First-principles data

* AlCu2Ni(11-20) surface (space group R3m, no. 160), 7.9 Å film: DFT-r2SCAN work function Φ 4.26 eV
* TiZrHf2Ge4O16 (space group Pmm2, no. 25): DFT-PBEsol CBM effective mass 0.82 mₑ
* 2H-NbSe2 (space group P63/mmc, no. 194), S substituting for Se (SSe), 1 in 16: DFT-r2SCAN (remark: doubtful: the cells may differ in a second way, such as a distortion that only some of them made, so their differences needn't come from the stated change) near-Fermi-level density of states (DOS, window half-width ≈ 0.4 eV) 0.647 states/eV per atom
* Pt2HfS3Se3 (space group P3m1, no. 156), Bi substituting for Se (BiSe) (site 2 of 3), 1 in 12: HSEsol computed occupied-unoccupied gap 0.000 eV
* Ca8As5P (space group I-4, no. 82), neutral Ca vacancy (VCa) (site 1 of 2), 28-atom cell, from the pure elements: DFT-HSE06 (remark: doubtful: it includes the strain energy of another functional's geometry) formation energy E_f 2.36 eV
* Cu2Au3(001) surface (space group C2/m, no. 12), 13.4 Å film: vdW-DF-cx near-Fermi-level density of states (DOS, window half-width ≈ 0.2 eV) 0.311 states/eV per atom
* PtTaS2Se2 (space group Cm, no. 8), two-dimensional (2D) nanosheet, 1 layer: PET-OMat-S (machine-learned potential) (remark: doubtful: it includes the strain energy of another functional's geometry) ΔH_f -0.60 eV/atom
* rutile VO2: HSE03 maximum local spin moment 1.038 μB
* Al2BP3 (space group Imm2, no. 44): DFT-r2SCAN cell volume per atom 17.3 Å^3/atom
* Cd2Mg2STe3(010) surface (space group Cm, no. 8), 11.1 Å film: DFT-r2SCAN E_vac − E_CBM 3.54 eV
* CrSCl (space group P3m1, no. 156): rVV10 magnetic moment per atom 1.00 μ_B/atom
* HgCd4Se2Te3(010) surface (space group R3m, no. 160), 6.7 Å film: PBEsol+D3(BJ) (remark: doubtful: it includes the strain energy of another functional's geometry) surface formation energy 0.51 J/m^2
* GaZn3Ca2Ge4 (space group P-4m2, no. 115), neutral Zn vacancy (VZn) (5-fold site), 30-atom cell: DFT-HSE06 near-Fermi-level density of states (DOS, window half-width ≈ 0.4 eV) 0.215 states/eV per atom
* Ni2Pt2Ag5 (space group Immm): PBEsol+DMFT highest long-lived on-site d-electron moment in the paramagnetic (PM) phase 0.541 μB, largest unscreened (instantaneous) d-shell local moment 1.036 μB, quasiparticle mass renormalization 2.298
* PdSi3P4 (space group I-42m, no. 121), neutral P vacancy (VP), 32-atom cell: B1WC (remark: doubtful) net spin magnetic moment per cell 0.500 μB, maximum local spin moment 0.106 μB
* Mo5Ta3 (space group R3m, no. 160), neutral Ta vacancy (VTa) (next to 4 Mo and 4 Ta), 32-atom cell, Ta-rich: rVV10 (remark: doubtful: it includes the strain energy of another functional's geometry) formation energy E_f 2.98 eV
* MoW3S4Se2Te2 (space group P3m1, no. 156), As substituting for S (AsS) (site 4 of 4), 1 in 16: HSE06+D3(BJ) computed occupied-unoccupied gap 0.000 eV
* ScNbO4 (space group C2/c), (110) surface, 9.0 Å film: HSEsol computed band gap 4.63 eV [experiment: ScNbO4 (P2/c): optical gap 4.8 eV (from a fit with excitons, not a Tauc plot, at room temperature, by diffuse reflectance, on a powder)]
* InPtMg2Sr (space group I4mm, no. 107): vdW-DF2 near-Fermi-level density of states (DOS, window half-width ≈ 0.4 eV) 0.539 states/eV per atom
* Al2Cu4Co (space group I4mm, no. 107): DFT-r2SCAN cell length a 2.655 Å, unit cell dimension c 24.84 Å
* SrLaNiO4 (space group I4mm), (100) surface, 3.8 Å film: DFT-HSE06 E_vac − E_CBM 3.78 eV
* ZnCd3Mg2Se6 (space group Cm, no. 8), neutral Mg vacancy (VMg) (site 2 of 2), 36-atom cell: SCAN+rVV10 (remark: doubtful: the moment doesn't fit the electron count, so bands are partly filled on this k-mesh) net spin magnetic moment per cell 1.734 μB, maximum local spin moment 0.206 μB
* Ga2Ti3Hf (space group Pmc21, no. 26): rev-vdW-DF2 (remark: doubtful: it includes the strain energy of another functional's geometry) ΔH_f -0.34 eV/atom
* Zr5P2S4 (space group R-3m), As substituting for P, 1 in 6: rVV10 near-Fermi-level density of states (DOS, window half-width ≈ 0.4 eV) 0.391 states/eV per atom
* MnMgP (space group P4/nmm, no. 129), Sn substituting for Mg (SnMg), 1 in 8: DFT-r2SCAN cell length a 3.777 Å, unit cell dimension c 6.377 Å, average distance from the impurity site to the 9 nearest atoms 2.862 Å, atomic volume change ΔΩ/Ω_0 4.471 %
* Ga2AuAgSe4 (space group I-4, no. 82), Cd substituting for Ga (CdGa) (site 1 of 2), 1 in 10: DFT-r2SCAN cell length a 5.959 Å, unit cell dimension c 11.23 Å, average distance from the impurity site to the 4 nearest atoms 2.632 Å, atomic volume change ΔΩ/Ω_0 1.024 %
* GeSi11 (space group P31m, no. 157), neutral Ge antisite on the Si site (GeSi) (site 2 of 5), 36-atom cell: DFT-r2SCAN average outward breathing displacement of the defect's nearest neighbours 0.032 Å, maximum atomic displacement in the host lattice 0.035 Å
* BiSb5S2Te7 (space group P1, no. 1): MS1 computed widest band gap in the vicinity of the Fermi level 0.304 eV, computed occupied-unoccupied gap 0.304 eV
* KCsO(001) surface (space group C2/m, no. 12), 6.8 Å film: HISS+SOC computed minimum direct band gap 2.125 eV
* VMo2Se2Te4 (space group P3m1, no. 156), neutral Se antisite on the Te site (Se(Te)) (site 1 of 4), 36-atom cell: rMS-RPBEl net spin magnetic moment per cell 4.075 μB, maximum local spin moment 1.233 μB
* TaHfC2(100) surface (space group P4/nmm, no. 129), 9.6 Å film: HLE17 work function Φ 4.25 eV
* Mg2K2AsSb (space group P4mm, no. 99): DFT-HSE06 (remark: doubtful) orientationally averaged effective hole mass (harmonic average) 0.556 mₑ